DFT results

Within WC, orthorhombic N₃NbTaV in Amm2 (remark: doubtful: it includes the strain energy of another functional's geometry) is found to have a formation energy of -1.3 eV per atom.

Within AM05, rhombohedral yttrium orthoferrite in R3̄c is found to have a DOS within ~0.2 eV of EF of 0.653 states/eV per atom, an electron spin polarization in an energy window around EF of -65.55 % and a maximum local spin moment of 2.288 μB.

Within PET-OMAD-S (machine-learned potential), tetragonal cesium lead iodide dibromide in P4/mmm is found to have a formation energy of -1.3 eV per atom.

tetragonal Al₃As₂P in I4̄m2 (uniaxial ε_[100] = -2.25%, ε⊥ = 0) was studied in HSE06@PBE, where its calculated minimum direct band gap equals 2.392 eV.

B1 hafnium nitride was studied in r²SCAN, where its atomic volume equals 11 A^3/atom. As measured, it has a volume of 11.53 Å³/atom (diffraction).

zinc-blende aluminum phosphide in F4̄3m (P = 3 GPa) was studied in HSE06@PBE, where its calculated E_gap equals 2.3 eV. Measurements on AlP (zincblende, F-43m) at ambient pressure find a band gap of 2.45 eV (298 K, indirect).

Within r²SCAN, a two-dimensional (2D) nanosheet of tin diselenide (remark: without LO-TO splitting) is found to have a highest Γ-point phonon frequency of 261 cm^-1.

tetragonal Pb₃S₂Se in I4/mmm was studied in TPSS, where its formation energy equals -0.6 eV per atom.

Within LAK, tetragonal AlBi₂O₆Y in P4/mmm (remark: doubtful: the gap is so narrow that the bands may be crossed or inverted) is found to have a calculated minimum direct band gap of 0.128 eV.

trigonal CHf₂N₂Ti in P3m1 ((112̄0) plane strained biaxially by -0.5%) was studied in PBE, where its a-axis lattice constant equals 3.180 Å, its c equals 7.683 Å, its theoretical density equals 10.93 g/cc, its mean nearest-neighbour (NN) spacing equals 2.208 Å, its minimum first-shell distance around N equals 2.205 Å and its longest N bond length in the first coordination shell equals 2.324 Å.

cubic tin in Fm3̄m was studied in PBE+D3(BJ), where its atomic volume equals 27 A^3/atom. Experiment gives Sn (I41/amd) a volume of 27.06 Å³/atom (298 K, diffraction).

Within HSE06, orthorhombic As₂B₅P₂Sb in Imm2 is found to have a calculated minimum direct band gap of 1.134 eV.

fcc cobalt was studied in LDA, where its atomic volume equals 10 A^3/atom. In experiments on Co (Fm-3m), the volume is 11.13 Å³/atom (diffraction).

wurtzite boron phosphide (+3% uniaxial deformation along [112̄0]) was studied in MACE-MPA-0 (machine-learned potential), where its frequency of the lowest Γ-point optical mode (negative values denote imaginary frequencies) equals 192.0 cm^-1.

cubic CHgRu₃ in Pm3̄m (-3% uniaxial deformation along [110]) was studied in PBEsol, where its atomic volume equals 13 A^3/atom.

Within HSE06@PBE, hexagonal GaLuO₃ in P6₃/mmc is found to have a calculated minimum direct band gap of 4.741 eV.